Calculated properties

formula  space group  system  functional  remark  result  lab value
Ni-Fe compound Ni₃Fe  #166  +0.5% (112̄0) biaxial strain  GGA-PBEsol  -  unit-cell edge length c 24.30 Å; crystal density 9.059 g/cm3; ⟨d_NN⟩ 2.451 Å; minimum distance from Fe to its nearest neighbors 2.451 Å; longest Fe–X distance (X = first-shell neighbor) 2.475 Å; strain perpendicular to the (112̄0) plane -0.353 %  -
molybdomenite (lead selenite)  -  -  PET-MAD-S 1.6 (machine-learned potential)  -  B_0 45 GPa  -
bismuth oxyselenide  #139  -  SevenNet-0 (machine-learned potential)  -  lowest ω_opt(Γ) (< 0 if imaginary) 22.30 1/cm  -
Sn2GePb  I212121  -  GGA-PBEsol  -  calculated band gap 0.00 eV  -
Ru2GeSi  P21  -0.75% uniaxial strain along [010]  GGA-PBE  -  E_strained − E_unstrained 0.393 meV per atom; uniaxial stress (tension positive) -1.223 GPa  -
indium monotelluride  #187  -0.75% (0001) biaxial strain  PBE+D3(BJ)  -  electron effective mass m* 0.06 mₑ  unstrained InTe (tetragonal, I4/mcm): electron mass 0.09 m_e
PtPd3Ni2Si3  Amm2  +1% uniaxial strain along [100]  GGA-PBEsol  -  V/N 13.0 Å³/atom  -
cupric oxide  #131  -  GGA-PBEsol  -  V/N 10.7 Å³/atom  CuO (C2/c): volume 10.11 Å³/atom (diffraction)
wurtzite BeS  P63mc  -  MACE-MPA-0+D3(BJ) (machine-learned potential)  -  formation energy -1.14 eV per atom  BeS (zincblende, F-43m): formation enthalpy -56 kcal/mol, or -1.21 eV/atom (298.15 K, solution calorimetry)
GeO₈SiSn₂  #10  -  revPBE+D3(BJ)  -  B_0 171 GPa  -
Ta-W compound TaW₆  #12  -3.6% (001) biaxial strain  EAM (force field)  -  V/N 15.5 Å³/atom  -
Ge₂LiO₆Os  #225  constrained to the LiOsPb₂O₆ lattice  GGA-PBE  -  ⟨d_NN⟩ 2.104 Å; ⟨d⟩ from the Ge site to its 12 NNs 2.824 Å  -
ordered Al₀.₅In₀.₅N  #115  constrained to the ScInN₂ lattice  GGA-PBE  -  calculated E_g (direct) 0.401 eV  Al0.5In0.5N (alloy, wurtzite, P63mc): optical gap 2.56 eV (film, sputtered on sapphire, degenerate n-type 10^20-10^21 cm-3, Burstein-Moss shifted)
yttrium holmium nitride (YHo₃N₄)  #221  -  r²SCAN  -  total magnetic moment per atom 1.50 Bohr magnetons per atom  -
ordered In₀.₁₂₅Al₀.₈₇₅P  #160  -  PBE+D3  -  formation energy -0.58 eV per atom  -
Al₃AsP₂  #156  uniaxial strain ∥ [11̄00]: +1.5%, transverse dimensions constant  GGA-PBE  -  E_strained − E_unstrained 2.108 meV per atom; uniaxial stress (tension positive) 2.059 GPa  -
lead bismuth gallium telluride (PbBiGaTe₄)  #119  -  GGA-PBEsol  -  formation energy -0.06 eV per atom  -
ordered Ga₀.₅In₀.₅Sb  #216  -  GGA-PBEsol  -  V/N 31.6 Å³/atom  -
GeHfN₄Pb₂  #8  uniaxial [100] strain of +1%  GGA-PBE  -  directionally averaged hole effective mass (harmonic mean) 0.860 mₑ; E_strained − E_unstrained 0.614 meV per atom; uniaxial stress (tension positive) 1.290 GPa  -
huntite-type B₄Fe₃LaO₁₂  -  +1.5% (0001) biaxial strain  GGA-PBEsol  not the ground state  total magnetic moment per atom 0.75 Bohr magnetons per atom  -
CuZn2O3  I-4m2  -  GGA-PBEsol  -  total magnetic moment per atom 0.15 Bohr magnetons per atom  -
ScInN2  P4/mmm  +1% uniaxial strain along [001]  HSEsol  -  calculated E_g (direct) 2.171 eV  -
ruthenium cobalt silicide (RuCo₃Si₄)  #146  uniaxial [11̄00] strain of +0.5%  GGA-PBEsol  -  average transverse strain -0.144 %  -
hcp copper  -  +3% (112̄0) biaxial strain  GGA-PBEsol  -  a-axis length 2.551 Å; unit-cell edge length c 4.261 Å; crystal density 9.017 g/cm3; ⟨d_NN⟩ 2.457 Å; minimum distance from Cu to its nearest neighbors 2.457 Å; longest Cu–X distance (X = first-shell neighbor) 2.586 Å  unstrained Cu (cubic, Fm-3m): density 8.92 g/cm³ (293 K)